DFT results

| compound | space group | system | method | remark | ω_max(Γ) [1/cm] | measured |
|---|---|---|---|---|---|---|
| In₃ScO₆ | R3 | constrained to the In₃GaO₆ lattice | PBE | without LO-TO splitting | 623 | - |
| In₂SeS | - | two-dimensional crystal | LDA | without LO-TO splitting | 282 | - |
| ScInAlN₃ | P3m1 | - | PBE | without LO-TO splitting | 646 | - |
| InGaN₂ | R3m | - | MACE-MPA-0 (machine-learned potential) | without LO-TO splitting | 636 | - |
| MgCdZn₂O₄ | R3m | - | SevenNet-0 (machine-learned potential) | without LO-TO splitting | 564 | - |
| GaNbC₂ | P6₃mc | constrained to the GaVC₂ lattice | PBE | without LO-TO splitting | 875 | - |
| HgMg2S3 | P63mc | - | MACE-MPA-0 (machine-learned potential) | without LO-TO splitting | 362 | - |
| Au₂Cu₂InAl | P-6m2 | - | PET-OMat-S (machine-learned potential) | without LO-TO splitting | 224 | - |
| MgCd3Se2Te2 | P3m1 | - | PBE | without LO-TO splitting | 241 | - |
| cubic perovskite RbZnF₃ | - | +0.5% isotropic strain within the (111) plane | PBE | without LO-TO splitting | 326 | - |
| HfCo₂ | Fd-3m | constrained to the TiCo₂ lattice | PBEsol | without LO-TO splitting | 406 | - |
| TaC | F-43m | - | PET-MAD-S 1.6 (machine-learned potential) | without LO-TO splitting | 639 | - |
| WC-type NbN | P-6m2 | - | PET-OMat-S (machine-learned potential) | without LO-TO splitting | 532 | - |
| rhombohedral Bi | R-3m | -1% biaxial strain in the (0001) plane | vdW-DF | without LO-TO splitting | 115 | unstrained Bi (rhombohedral, R-3m): highest zone-centre phonon = 100 cm⁻¹ (inelastic neutron scattering) |
| 2H-GaSb | - | - | PBE | without LO-TO splitting | 214 | GaSb (F-43m): highest zone-centre phonon = 226 cm⁻¹ (by Raman scattering, on a bulk sample) |
| PbSi₂C₂Sn | P3m1 | - | PET-OMAD-S (machine-learned potential) | without LO-TO splitting | 834 | - |
| Li2TaNbO6 | C2 | - | SevenNet-l3i5+D3(BJ) (machine-learned potential) | without LO-TO splitting | 743 | - |
| Sc₃InN₄ | C2/m | +2.25% biaxial strain parallel to (001), zero out-of-plane strain | PBE | without LO-TO splitting | 564 | - |
| hexagonal HgO | - | - | LDA | without LO-TO splitting | 562 | - |
| In₃AsSb₂ | Imm2 | - | PBEsol | without LO-TO splitting | 208 | - |
| Ti2Mo3Ni | Cm | - | MACE-MPA-0 (machine-learned potential) | without LO-TO splitting | 234 | - |
| GaAl2As3 | Imm2 | at 1.5 GPa | PBEsol | without LO-TO splitting | 364 | - |
| NaCrSe₂ | R-3m | +1.5% shear deformation between [0001] and [1-100] | PET-OMat-S (machine-learned potential) | without LO-TO splitting | 255 | - |
| In₂ScAlN₄ | I-42m | - | PET-MAD-S 1.6 (machine-learned potential) | without LO-TO splitting | 663 | - |